Calculated properties

PET-OMat-S (machine-learned potential) predicts that trigonal CaZn2P2 in P-3m1 has an orientation-averaged phonon thermal conductivity at 300 K of 4.917 W/m-K, an in-plane (⊥ c) lattice thermal conductivity at 300 K of 5.426 W/m-K, a κ_L along the c axis at 300 K of 3.897 W/m-K and an average κ_L at 300 K (isotopically pure) of 5.052 W/m-K. In experiments on it, the thermal conductivity is 3.3 W/(m K) (295 K, experimental lattice thermal conductivity).

DFT (r2SCAN) gives rhombohedral ScIn3S6 in R3 an a-axis lattice constant of 6.570 Å, a cell parameter along the c axis of 17.69 Å, a mass density of 4.382 g cm⁻³ and a ⟨d_NN⟩ of 2.562 Å.

DFT (r2SCAN) gives Ti6HfNb2In3 in Cmmm (-1.2% biaxial strain in the (001) plane) a longest Ti–neighbour distance in the first coordination sphere of 3.594 Å and an ε_⊥ (normal to the (001) plane) of 1.540 %.

PET-OMat-S (machine-learned potential) gives tetragonal TiNbMn2 in P4/mmm an arithmetic mean of the Voigt and Reuss shear moduli of 72.68 GPa, a VRH Young's modulus of 192.6 GPa, a C11 of 339.3 GPa, a C12 of 108.1 GPa, a C13 of 103.7 GPa and a C33 of 337.8 GPa.

EAM (force field) gives WPd2 in Immm a lowest zone-centre optic mode frequency (negative when imaginary) of 82.97 cm⁻¹.

PET-MAD-S 1.6 (machine-learned potential) gives monoclinic Bi8PdRh3 in C2/m an average volume per atom of 25.1 Å³ per atom.

GW (G0W0 from HSE06) predicts that tetragonal Cs2SCl4IBr in I4mm has a computed band gap E_g of 3.53 eV.

r2SCAN+D3(BJ) predicts that tetragonal CaHgF4 in P4/mmm has a CBM effective mass of 0.52 m_e.